## orthorhombic SiSe2 in Ibam
r2SCAN+D3 results
lattice parameter a: 5.944 Å
b lattice parameter: 9.687 Å
lattice parameter c: 5.840 Å
experimental value: a = 5.76, b = 6.03, c = 9.76 Å (diffraction, on the paper's own axes)

## ErSi2 in P6/mmm
vdW-DF2 results
lattice parameter a: 4.186 Å
lattice parameter c: 3.983 Å
experimental value: a = 3.78 Å (hexagonal)

## alpha-tellurium(IV) oxide in P4_12_12
r2SCAN0 results
lattice parameter a: 4.798 Å
lattice parameter c: 7.731 Å
experimental value: a = 4.79 Å (α (paratellurite), single crystal)

## calcium metagermanate perovskite in Pnma
optB86b-vdW results
lattice parameter a: 5.328 Å
b lattice parameter: 7.488 Å
lattice parameter c: 5.285 Å
experimental value: a = 5.261, b = 5.27, c = 7.447 Å (orthorhombic GdFeO3-type perovskite, single crystal, 300 K, Pbnm setting, single-crystal X-ray diffraction, on the paper's own axes)

## cubic rubidium hexabromostannate(IV)
HSE06 hybrid DFT results
lattice parameter a: 10.956 Å
experimental value: a = 10.6 Å (J1_1 (K2PtCl6 type), diffraction)

## L12 Fe3Pt in Pm-3m
BLYP results
lattice parameter a: 3.798 Å
experimental value: a = 3.727 Å

## euclase (BeAlSiO4(OH))
r2SCAN meta-GGA results
lattice parameter a: 4.629 Å
b lattice parameter: 14.327 Å
lattice parameter c: 4.780 Å
beta: 100.27 degrees
experimental value: c = 4.633 Å (euclase, monoclinic, single crystal, 300 K, P21/a setting, single-crystal XRD, on the paper's own axes)

## antifluorite diberyllium boride
r2SCAN+rVV10 results
lattice parameter a: 4.568 Å
experimental value: a = 4.661 Å (fluorite type)

## C1b MnNiSb
rev-vdW-DF2 results
lattice parameter a: 5.875 Å
experimental value: a = 5.927 Å (half-Heusler C1b)

## OsSb2 in Pnnm
vdW-DF3-opt2 results
lattice parameter a: 5.989 Å
b lattice parameter: 6.737 Å
lattice parameter c: 3.237 Å
experimental value: a = 5.912, c = 3.196 Å (on the paper's own axes)

## perovskite praseodymium scandium oxide
PBE+D3 results
lattice parameter a: 5.812 Å
b lattice parameter: 8.049 Å
lattice parameter c: 5.611 Å
experimental value: a = 5.78, b = 8.025, c = 5.608 Å (298 K, diffraction, on the paper's own axes)

## Pb2MnO4 in P-42_1c
HSE06 hybrid DFT results
lattice parameter a: 12.932 Å
lattice parameter c: 5.116 Å
experimental value: a = 12.773, c = 5.142 Å (diffraction)

## chalcopyrite cadmium silicon diarsenide in I-42d
B3LYP results
lattice parameter a: 5.991 Å
lattice parameter c: 11.175 Å
experimental value: a = 5.885, c = 10.881 Å (experimental value quoted from earlier work)

## GdCd4O(BO3)3 in Cm
DFT-LDA results
lattice parameter a: 7.808 Å
b lattice parameter: 15.443 Å
lattice parameter c: 3.478 Å
beta: 99.85 degrees

## Rb4Ge(P2S6)2 in C2/c
BEEF-vdW results
lattice parameter a: 12.820 Å
b lattice parameter: 8.304 Å
lattice parameter c: 24.284 Å
beta: 101.41 degrees

## CsLaP4O12 in P2_1
GGA-PBEsol results
lattice parameter a: 7.238 Å
b lattice parameter: 9.321 Å
lattice parameter c: 8.870 Å
beta: 99.26 degrees

## Cs2AgVS4 in Fddd
rVV10 results
lattice parameter a: 5.873 Å
b lattice parameter: 13.961 Å
lattice parameter c: 23.930 Å
experimental value: a = 5.846, b = 13.943, c = 24.241 Å (on the paper's own axes)

## Pd2ZrIn in Fm-3m
GGA-PBE results
lattice parameter a: 6.628 Å
experimental value: a = 6.569 Å (polycrystal, 295 K, powder X-ray diffraction)

## A15 vanadium-gallium
BEEF-vdW results
lattice parameter a: 4.791 Å
experimental value: a = 4.82 Å (A15)

## gray antimony (Sb)
OFR2 results
lattice parameter a: 4.318 Å
lattice parameter c: 11.189 Å
experimental value: a = 4.3, c = 11.24 Å (A7, hexagonal axes)

## Ba2YGaTe5 in Cmc2_1
HSEsol results
lattice parameter a: 4.431 Å
b lattice parameter: 20.061 Å
lattice parameter c: 13.988 Å
experimental value: a = 4.441, b = 20.035, c = 14.053 Å (153 K, diffraction, on the paper's own axes)

## beta-manganese monosulfide in F-43m
OFR2 results
lattice parameter a: 5.425 Å
experimental value: a = 5.61 Å (β (red), zinc blende)

## D019 yttrium trialuminide in P6_3/mmc
r2SCAN meta-GGA results
lattice parameter a: 6.319 Å
lattice parameter c: 4.543 Å
experimental value: a = 6.299, c = 4.584 Å (hexagonal, low-temperature)

## C40 vanadium disilicide
optB88-vdW results
lattice parameter a: 4.588 Å
lattice parameter c: 6.377 Å
experimental value: a = 4.572 Å (hexagonal)

## foordite (tin niobate)
BEEF-vdW results
lattice parameter a: 17.376 Å
b lattice parameter: 4.941 Å
lattice parameter c: 5.710 Å
beta: 92.04 degrees
experimental value: SnNb2O6 (C2/c): a = 17.12 Å (film, 20 nm, X-ray diffraction, on the paper's own axes)

## corundum-type Mg4Ta2O9
optB88-vdW results
lattice parameter a: 5.184 Å
lattice parameter c: 14.110 Å
experimental value: a = 5.17, c = 14.143 Å (Nb2Mn4O9 type)

## α-dysprosium sesquisulfide
r2SCAN+rVV10 results
lattice parameter a: 7.262 Å
b lattice parameter: 3.863 Å
lattice parameter c: 15.099 Å
experimental value: a = 10.624, b = 3.866, c = 10.444 Å (X-ray diffraction, on the paper's own axes)

## B2 ruthenium monoaluminide in Pm-3m
PBE+D3 results
lattice parameter a: 2.973 Å
experimental value: a = 2.992 Å (diffraction)

## defect stannite HgIn2Te4
vdW-DF3-opt2 results
lattice parameter a: 6.232 Å
lattice parameter c: 12.643 Å
experimental value: a = 6.186, c = 12.37 Å (defect stannite)

## Ni3Sn4 in C2/m
revPBE results
lattice parameter a: 12.383 Å
b lattice parameter: 4.127 Å
lattice parameter c: 5.308 Å
beta: 105.04 degrees
experimental value: a = 12.214, b = 4.06, c = 5.219 Å (diffraction, on the paper's own axes)

## Rb2AgVS4 in Fddd
HSEsol results
lattice parameter a: 5.752 Å
b lattice parameter: 13.367 Å
lattice parameter c: 23.030 Å
experimental value: a = 5.82, b = 13.359, c = 23.184 Å (diffraction, on the paper's own axes)

## Sm2O3 (samarium(III) oxide) in C2/m
vdW-DF2 results
lattice parameter a: 14.714 Å
b lattice parameter: 3.679 Å
lattice parameter c: 9.069 Å
beta: 100.42 degrees
experimental value: a = 14.16, b = 3.621, c = 8.84 Å (powder X-ray diffraction, on the paper's own axes)